Within PET-OMAD-S (machine-learned potential), ordered Sn$_{0.5}$Ge$_{0.5}$ (Pmma, orthorhombic) is found to have a mean atomic volume of 29 Å3/atom.

Within PBE, W2Ni3Si (P63/mmc) (-1.5% uniaxial strain along [0001]) is found to have a theoretical band gap of 0.0 eV.

Within LDA (VWN), L11 PtPd (at a pressure of 3 GPa) is found to have a density of states within about 0.2 eV of the Fermi energy of 1.793 states/eV per atom and an average electron speed at the Fermi level of 3.608 10⁵ m/s.

InTe (R3m, rhombohedral) was studied in PET-OMat-S+D3(BJ) (machine-learned potential), where its C$_{44}$ equals 10.71 GPa and its Poisson's ratio (Voigt–Reuss–Hill average) equals 0.274.

Al$_{5}$C$_{3}$N (P6$_{3}$/mmc, hexagonal) (under uniaxial strain of +2% in the [0001] direction) was studied in PBEsol (remark: without LO-TO splitting), where its highest optical phonon frequency at Γ equals 797 cm⁻¹. As measured, unstrained Al5C3N (P63mc) has a highest zone-centre phonon of 855 cm⁻¹ (powder, Raman backscattering).

Within PBE, ordered Cd$_{0.5}$Hg$_{0.5}$S$_{0.5}$Te$_{0.5}$ (P4/mmm, tetragonal) is found to have a density of states within about 0.2 eV of the Fermi energy of 0.295 states/eV per atom and an average electron speed at the Fermi level of 6.962 10⁵ m/s.

Within PET-OMAD-S (machine-learned potential), B2NP (P3m1) is found to have a Voigt–Reuss–Hill shear modulus of 161.5 GPa, a VRH Young's modulus of 386.9 GPa, a C$_{11}$ of 378.6 GPa, a C$_{12}$ of 83.33 GPa, a C$_{13}$ of 108.9 GPa and a C$_{33}$ of 618.4 GPa.

LiAg$_{2}$ (P2/m, monoclinic) was studied in LDA, where its density of states within about 0.2 eV of the Fermi energy equals 0.249 states/eV per atom.

spherocobaltite (CoCO$_{3}$) was studied in B3LYP, where its theoretical band gap equals 4.4 eV.

RbLiTa2O6 (Pmm2) (-1% uniaxial strain along [100]) was studied in optB88-vdW (remark: doubtful), where its hole conductivity effective mass (directional harmonic mean) equals 1.709 m₀.

HgZn$_{5}$Te$_{6}$ (Cm, monoclinic) (-2% equibiaxial strain in (100)) was studied in PBEsol, where its electron effective mass m* equals 0.07 m₀.

Within LDA, ordered W$_{0.25}$Mo$_{0.75}$Te$_{2}$ (Pmm2, orthorhombic) (+1.6% equibiaxial strain in (010)) (remark: doubtful) is found to have an electron effective mass m* of 0.55 m₀.

PbGeCS (P3m1, trigonal) (biaxially strained by -1.5% in the (0001) plane, cell otherwise fixed) was studied in PBE+D3(BJ) (remark: doubtful), where its density of states within about 0.2 eV of the Fermi energy equals 0.141 states/eV per atom.

Within r2SCAN+rVV10, SnS$_{2}$ (Fd$\bar{3}$m, cubic) is found to have a ΔE relative to P63mc of 2.05 meV/atom.

AlB2-type VB$_{2}$ (under uniaxial strain of +1.6% in the [1$\bar{1}$00] direction) was studied in PBEsol, where its lowest optical phonon frequency at Γ (imaginary shown as negative) equals 468.1 cm⁻¹.

ordered TiSi$_{0.5}$Ge$_{0.5}$ (C2/m, monoclinic) (+2% equibiaxial strain in (001)) was studied in PET-MAD-S 1.6 (machine-learned potential), where its lowest optical phonon frequency at Γ (imaginary shown as negative) equals 37.87 cm⁻¹.